First-principles data

According to DFT-HSE06, Cd1 Hg3 Te4 (I$\bar{4}$2m, #121) (same cell size and shape as MgHg$_{3}$Te$_{4}$) has a calculated VBM–CBM gap of 0.3 eV. At the HSE03 level, ScZr3Al2 (P-4m2) (on the lattice of ScZr3Sn2) shows a calculated VBM–CBM gap of 0.0 eV. At the MS2 level, Cs1 Cu1 Te1 (P6$_{3}$/mmc, #194) shows a calculated VBM–CBM gap of 0.8 eV. At the HLE17 level, Cd5 Se3 Te2 (Imm2, #44) (ε$_{biax}$ = -0.8% in the (010) plane) shows a calculated VBM–CBM gap of 1.2 eV. In experiments on CdSe0.6Te0.4 (hexagonal, P63mc), the band gap is 1.55 eV (film, optical absorption). According to DD-RSH-CAM, Cd4MgSe5 (I-4m2) has a calculated VBM–CBM gap of 2.3 eV. At the DFT-PBEsol level, Au1 Mo1 Ni1 Ti1 (P4mm, #99) shows a calculated VBM–CBM gap of 0.0 eV. At the OFR2 level, Au1 Sn1 (P2/m, #10) shows a calculated VBM–CBM gap of 0.0 eV. Experimentally, Au1 Sn1 (B8_1, P63/mmc) has a band gap of 0 eV (a metal, no gap). According to DFT-r2SCAN, Co2PtNiAlSi (I212121) (-1.5% biaxial strain in the (100) plane, other dimensions held) has a calculated VBM–CBM gap of 0.0 eV. According to HISS, Au4 La1 Zn1 (F$\bar{4}$3m, #216) has a calculated VBM–CBM gap of 0.0 eV. According to r2SCAN+rVV10, Co1 Cu2 Sn2 (P$\bar{6}$m2, #187) has a calculated VBM–CBM gap of 0.0 eV. According to DFT-r2SCAN, Al1 Ca2 Ga1 (Cmcm, #63) has a calculated VBM–CBM gap of 0.0 eV. According to DFT-r2SCAN, Al1 B2 N3 (Imm2, #44) (ε$_{biax}$ = +2% in the (010) plane) has a calculated VBM–CBM gap of 3.8 eV.